According to DFT (PBE), N substituting for O (2-fold site) in Au2O3 (Fdd2) (8.33% N) has a lattice parameter a of 10.64 Å, a unit-cell parameter b of 12.99 Å, a length of lattice vector c of 4.052 Å, an average distance from the dopant site to its 2 nearest neighbors of 1.961 Å and a relative variation of the volume per atom of 0.744 %.
According to DFT-LDA, TiNiGe (Pnma) has a lattice parameter a of 6.123 Å, a unit-cell parameter b of 3.676 Å, a length of lattice vector c of 7.010 Å, a volumetric mass density of 7.544 g/cm^3, an average distance from each atom to its closest neighbor of 2.403 Å and a smallest interatomic separation of 2.321 Å. When TiNiGe (Pnma) is measured, a = 6.244, b = 3.747, c = 7.147 Å (powder, experimental cell quoted from ICSD 53862, on the paper's own axes) and the density is 7.11 g/cm³ (NiTiSi type, 293 K, X-ray density, X-ray diffraction).
At the r2SCAN meta-GGA level, Mg substituting for Al (site 2 of 6) in Al$_{3}$PAs$_{2}$ (Cm) (site fraction 1/18) shows a lattice parameter a of 17.36 Å, a unit-cell parameter b of 3.974 Å, a length of lattice vector c of 7.944 Å, an average distance from the dopant site to its 4 nearest neighbors of 2.536 Å and a relative variation of the volume per atom of 0.921 %.
At the DFT (PBEsol) level, Si substituting for Hf in t-hafnium(IV) oxide (site fraction 1/8) shows a lattice parameter a of 3.551 Å, a length of lattice vector c of 5.021 Å, an average distance from the dopant site to its 8 nearest neighbors of 2.143 Å and a relative variation of the volume per atom of -2.176 %.